Computed values

L10-ordered IrMn (+3.6% shear strain between [110] and [001]) was studied in PBEsol, where its density of states within about 0.4 eV of the Fermi level equals 0.979 states/eV per atom, its highest zone-centre vibration of the computed cell equals 296.1 cm⁻¹, its largest spin moment on one atom equals 2.007 μB, its energy relative to the unstrained cell equals 12.25 meV/atom and its shear stress equals 8.598 GPa.

Within r²SCAN, LaAu2B2C (I4/mmm, no. 139) is found to have a density of 10.74 g/cm³, a mean distance to the nearest neighbour of 1.990 Å, a lattice constant a of 3.942 Å, a lattice constant c of 11.27 Å and a mean distance from the Au site to its 4 nearest neighbours of 2.397 Å.

Within PET-OMat-S (machine-learned potential), Lu4PAsBi2 (P2/m) is found to have a bulk modulus of 70 GPa.

MgSc2Zr (P4/mmm, no. 123) was studied in r²SCAN (remark: without LO-TO splitting), where its top optical phonon equals 248 cm⁻¹.

Within r²SCAN, K2HfCl2I4 (C2/m) (+2.4% uniaxial strain along [001]) is found to have a longest distance from Cl to its first shell of neighbours of 2.423 Å and a mean transverse strain of -0.653 %.

calcium thioaluminate (I422, no. 97) (on the lattice of SrAl2S4) was studied in r²SCAN, where its calculated band gap equals 4.06 eV. In the lab, unstrained CaAl2S4 (Fddd) shows a band gap of 4.83 eV (single crystal, 13 K, optical absorption).

Hf3TiIn (Imm2, no. 44) (+2% uniaxial strain along [100]) was studied in N12, where its density of states within about 0.2 eV of the Fermi level equals 1.374 states/eV per atom, its energy relative to the unstrained cell equals 2.585 meV/atom and its uniaxial stress, positive in tension equals 1.653 GPa.

RbMgCl3 (Pm-3m) was studied in PET-OMAD-S+D3(BJ) (machine-learned potential), where its volume equals 23.6 Å³ per atom. Experiment gives RbMgCl3 (P63/mmc) a volume of 25.54 Å³/atom (diffraction).

half-Heusler ScAuSn (at 3 GPa) was studied in PET-OMAD-S (machine-learned potential), where its mean lattice thermal conductivity at 300 K equals 11.17 W/(m K) and its mean lattice thermal conductivity at 300 K with a single isotope of each element equals 11.27 W/(m K). Experimentally, ScAuSn (F-43m) at ambient pressure has a thermal conductivity of 11 W/(m K) (polycrystal, 295 K, less the electrons' part, flash diffusivity with Dulong-Petit heat capacity).

Pt8NiAu (P4/m) was studied in SCAN, where its density of states within about 0.4 eV of the Fermi level equals 0.957 states/eV per atom, its spin polarisation near the Fermi level equals -4.17 % and its largest spin moment on one atom equals 1.314 μB.

Within r2SCAN+D3(BJ), TiSn2S6 (C2/m, no. 12) is found to have a lattice constant a of 13.25 Å, a lattice constant b of 3.577 Å, a lattice constant c of 8.649 Å, a density of 4.014 g/cm³, a mean distance to the nearest neighbour of 2.497 Å and a β of the conventional cell of 105.4 °.

BaPbCdO2Br2 (Cm, no. 8) was studied in r²SCAN (remark: without LO-TO splitting), where its top optical phonon equals 504 cm⁻¹.

Within MACE-MPA-0 (machine-learned potential), HfTi2GeO8 (Cmm2, no. 35) is found to have an energy of formation of -2.92 eV per atom.

Within vdW-DF3-opt2, SnGe3 (R3m, no. 160) is found to have a density of states within about 0.2 eV of the Fermi level of 0.077 states/eV per atom.

potassium thiotellurite (Cc, no. 9) was studied in r²SCAN, where its static permittivity equals 6.6.

Within r²SCAN, PdNi3Si4 (Amm2, no. 38) is found to have a density of states within about 0.2 eV of the Fermi level of 0.255 states/eV per atom.

Within r2SCAN+D3(BJ), carbon dioxide (Pa-3, no. 205) (remark: doubtful: two programs disagree under rVV10) is found to have a volume of 13.8 Å³ per atom. Experimentally, it has a volume of 14.82 Å³/atom (150 K, diffraction).

K2CoF2Br2 (C2/m, no. 12) was studied in r2SCAN+rVV10, where its energy of formation equals -2.17 eV per atom.

ZrTi2C (Cmmm, no. 65) was studied in r²SCAN, where its electron-phonon coupling constant λ equals 0.400 and its electrons' mean free path at 300 K equals 4.238 nm.

Within r²SCAN, NaCu4P3 (R-3m, no. 166) is found to have an energy of formation of -0.17 eV per atom.

Within N12, CuAgZn2 (Fm-3m, no. 225) is found to have a volume of 14.2 Å³ per atom.

tantalum phosphide (I4_1md, no. 109) (-0.8% biaxial strain in the (001) plane) was studied in r2SCAN+SOC, where its volume equals 15.6 Å³ per atom.

Within PBEsol, ScAgAlSn (Pmmm, no. 47) (remark: without LO-TO splitting) is found to have a top optical phonon of 268 cm⁻¹.

Within PET-OMAD-S (machine-learned potential), KLiCu2Br4 (I222, no. 23) (remark: without LO-TO splitting) is found to have a top optical phonon of 305 cm⁻¹.